DFT results

Q: What does SCAN+rVV10 give for CaLaAgSe3 (space group P21/m)?
A: The computed widest DOS gap near the Fermi level E$_{F}$ is 1.167 eV and the computed occupied-unoccupied gap is 1.167 eV.

Task: estimate the r2SCAN+D3(BJ)-ATM result for a gallium dopant on a silicon site (Ga$_\text{Si}$) (site 3 of 8) in 24R-silicon carbide (3.12% Ga).
Answer: computed widest DOS gap near the Fermi level E$_{F}$ 1.910 eV and computed occupied-unoccupied gap 0.000 eV
In the lab, undoped SiC (24-layer polytype, R3m) shows a band gap of 2.73 eV (optical).

Task: estimate the HSE12 result for ordered BaSe$_{0.25}$Te$_{0.75}$ (space group Pmmm).
Answer: computed widest DOS gap near the Fermi level E$_{F}$ 2.593 eV and computed occupied-unoccupied gap 2.593 eV

Task: estimate the HSE result for GeAl2O4 (space group Ama2).
Answer: computed widest DOS gap near the Fermi level E$_{F}$ 5.292 eV and computed occupied-unoccupied gap 5.292 eV

Q: What does HSE give for In8PAs7 (space group Pm)?
A: The computed widest DOS gap near the Fermi level E$_{F}$ is 0.508 eV and the computed occupied-unoccupied gap is 0.508 eV.

Q: What does DD-r2SCANH+SOC give for wurtzite-stannite copper cadmium germanium sulfide (remark: doubtful: differences from other cells or methods may come from unequal k-meshes, smearings or other settings)?
A: The computed widest DOS gap near the Fermi level E$_{F}$ is 1.778 eV and the computed occupied-unoccupied gap is 1.778 eV.
Experiment gives it a band gap of 2.05 eV (orthorhombic).

Task: estimate the HSE result for LaTaN$_{2}$O (space group Pmc2$_{1}$).
Answer: computed widest DOS gap near the Fermi level E$_{F}$ 2.170 eV and computed occupied-unoccupied gap 2.170 eV
Measurements on LaTaN2O (phase not stated) find an optical gap of 2.0 eV (powder, diffuse reflectance onset).

Task: estimate the DSH result for Zn$_{3}$Ta$_{2}$O$_{8}$ (space group C2/c).
Answer: computed widest DOS gap near the Fermi level E$_{F}$ 6.667 eV and computed occupied-unoccupied gap 6.667 eV
When Zn3Ta2O8 (C2/c) is measured, the band gap is 4.5 eV (powder, UV-Vis diffuse reflectance).

Q: What does DFT-LDA give for HgZn$_{4}$S$_{4}$Se (space group R3m)?
A: The computed widest DOS gap near the Fermi level E$_{F}$ is 0.619 eV and the computed occupied-unoccupied gap is 0.619 eV.

Q: What does GGA-PBEsol give for a lead dopant on an aluminum site (Pb$_\text{Al}$) in ScIn$_{2}$Al$_{2}$N$_{5}$ (space group Imm2) (1 in 10)?
A: The computed widest DOS gap near the Fermi level E$_{F}$ is 1.225 eV and the computed occupied-unoccupied gap is 0.000 eV.

Task: estimate the HSE result for a selenium dopant on a sulfur site (Se$_\text{S}$) in celestite (strontium sulfate) (12.5% Se).
Answer: computed widest DOS gap near the Fermi level E$_{F}$ 7.125 eV and computed occupied-unoccupied gap 7.125 eV

Q: What does r²SCAN give for Si substituting for Al in MnAlF5 (space group Cmcm) (1 in 6) (remark: doubtful: the moment doesn't fit the electron count, so bands are partly filled on this k-mesh)?
A: The computed widest DOS gap near the Fermi level E$_{F}$ is 3.285 eV and the computed occupied-unoccupied gap is 0.000 eV.

Task: estimate the DD-r2SCANH result for a neutral Se vacancy (site 1 of 3) in Cd2SSe (space group Pmm2) (32-atom cell).
Answer: computed widest DOS gap near the Fermi level E$_{F}$ 2.428 eV and computed occupied-unoccupied gap 2.428 eV

Task: estimate the HSE result for a zinc dopant on a carbon site (Zn$_\text{C}$) in silver carbonate (Ag$_{2}$CO$_{3}$) (space group P2$_{1}$/m) (1 in 6).
Answer: computed widest DOS gap near the Fermi level E$_{F}$ 1.305 eV and computed occupied-unoccupied gap 0.037 eV
Experiment gives undoped Ag2CO3 (monoclinic, P21/m) a band gap of 2.5 eV.

Q: What does r²SCAN give for Y$_{3}$ScO$_{6}$ (space group R-3)?
A: The computed widest DOS gap near the Fermi level E$_{F}$ is 5.173 eV and the computed occupied-unoccupied gap is 5.173 eV.

Q: What does HSE give for a neutral gallium monovacancy (V$_\text{Ga}$) (site 1 of 6) in Ga$_{6}$P$_{3}$As$_{2}$Sb (space group Pmm2) (24-atom cell)?
A: The computed widest DOS gap near the Fermi level E$_{F}$ is 0.857 eV and the computed occupied-unoccupied gap is 0.000 eV.

Task: estimate the HSE12 result for a tellurium dopant on an iodine site (Te$_\text{I}$) (3-fold site) in ordered Cs$_{0.4}$Li$_{0.6}$I (space group C2/m) (6.67% Te).
Answer: computed widest DOS gap near the Fermi level E$_{F}$ 2.681 eV, computed occupied-unoccupied gap 1.968 eV, total spin moment per cell 1 μ_B and highest spin moment of any atom 0.577 μ_B

Q: What does HSE give for Si substituting for As in RuAsTe (space group P-1) (1 in 12)?
A: The computed widest DOS gap near the Fermi level E$_{F}$ is 1.560 eV and the computed occupied-unoccupied gap is 0.000 eV.

Task: estimate the GGA-PBEsol result for a gallium dopant on a tantalum site (Ga$_\text{Ta}$) in double perovskite strontium aluminum tantalate (1 in 4) (remark: doubtful: the moment doesn't fit the electron count, so bands are partly filled on this k-mesh).
Answer: computed widest DOS gap near the Fermi level E$_{F}$ 3.631 eV and computed occupied-unoccupied gap 0.000 eV

Task: estimate the HSE result for a chlorine dopant on a selenium site (Cl$_\text{Se}$) (6-fold site) in BaCu$_{4}$Se$_{3}$ (space group Cmcm) (1 in 12).
Answer: computed widest DOS gap near the Fermi level E$_{F}$ 1.240 eV and computed occupied-unoccupied gap 0.000 eV

Task: estimate the HSE result for a silver dopant on a platinum site (Ag$_\text{Pt}$) in Cs$_{3}$PtH$_{5}$ (space group P4/mbm) (1 in 4) (remark: doubtful).
Answer: computed widest DOS gap near the Fermi level E$_{F}$ 1.359 eV

Task: estimate the DD-RSH-CAM result for a neutral Y vacancy in Ba2YAuO6 (space group Fm-3m) (40-atom cell).
Answer: computed widest DOS gap near the Fermi level E$_{F}$ 2.577 eV, computed occupied-unoccupied gap 0.172 eV, total spin moment per cell 3 μ_B and highest spin moment of any atom 0.490 μ_B

Q: What does HSE give for a neutral Zn vacancy (site 4 of 4) in Mg2Zn4S3Se3 (space group Cm) (24-atom cell)?
A: The computed widest DOS gap near the Fermi level E$_{F}$ is 2.172 eV, the computed occupied-unoccupied gap is 0.000 eV, the total spin moment per cell is 2 μ_B and the highest spin moment of any atom is 0.379 μ_B.

Q: What does HISS+SOC give for Zr substituting for Ti in TiS2 (space group I41/amd) (1 in 8)?
A: The computed widest DOS gap near the Fermi level E$_{F}$ is 0.649 eV and the computed occupied-unoccupied gap is 0.649 eV.
When TiS2 (P-3m1) is measured, the band gap is 0.3 eV (give or take 0.1, an indirect gap, at an unstated temperature, by angle-resolved photoemission, on a nearly stoichiometric sample).

Q: What does HSEsol give for In4Ga4PSb7 (space group Pm)?
A: The computed widest DOS gap near the Fermi level E$_{F}$ is 0.280 eV and the computed occupied-unoccupied gap is 0.280 eV.

Task: estimate the r²SCAN result for SnGe$_{5}$Se$_{3}$Te$_{3}$ (space group Cm).
Answer: computed widest DOS gap near the Fermi level E$_{F}$ 0.529 eV and computed occupied-unoccupied gap 0.529 eV

Q: What does GGA-PBEsol give for ordered GeS$_{0.5}$Te$_{0.5}$ (space group Cc)?
A: The computed widest DOS gap near the Fermi level E$_{F}$ is 0.312 eV and the computed occupied-unoccupied gap is 0.312 eV.

Q: What does r²SCAN give for wurtzite-stannite MgCu$_{2}$SiS$_{4}$?
A: The computed widest DOS gap near the Fermi level E$_{F}$ is 2.257 eV and the computed occupied-unoccupied gap is 2.257 eV.
When MgCu2SiS4 (Pmn21) is measured, the band gap is 3.2 eV (orthorhombic).

Task: estimate the r²SCAN result for a neutral Cd vacancy in MgCd6ZnSe8 (space group I-4m2) (32-atom cell) (remark: doubtful: the moment doesn't fit the electron count, so bands are partly filled on this k-mesh).
Answer: computed widest DOS gap near the Fermi level E$_{F}$ 1.245 eV and computed occupied-unoccupied gap 0.000 eV

Task: estimate the HSEsol result for a bromine dopant on a chlorine site (Br$_\text{Cl}$) in Cu$_{2}$Te$_{2}$O$_{5}$Cl$_{2}$ (space group P-4) (1 in 8) (remark: not the ground state; doubtful).
Answer: computed widest DOS gap near the Fermi level E$_{F}$ 2.908 eV

Task: estimate the r2SCAN+rVV10 result for a neutral Sn-on-Si antisite (next to 2 Ge, 1 Si and 1 Sn) in Sn5Ge3Si6 (space group P1) (28-atom cell).
Answer: computed widest DOS gap near the Fermi level E$_{F}$ 0.295 eV and computed occupied-unoccupied gap 0.295 eV

Task: estimate the HSE result for CdHg$_{2}$SeTe$_{2}$ (space group C2).
Answer: computed widest DOS gap near the Fermi level E$_{F}$ 1.708 eV and computed occupied-unoccupied gap 1.708 eV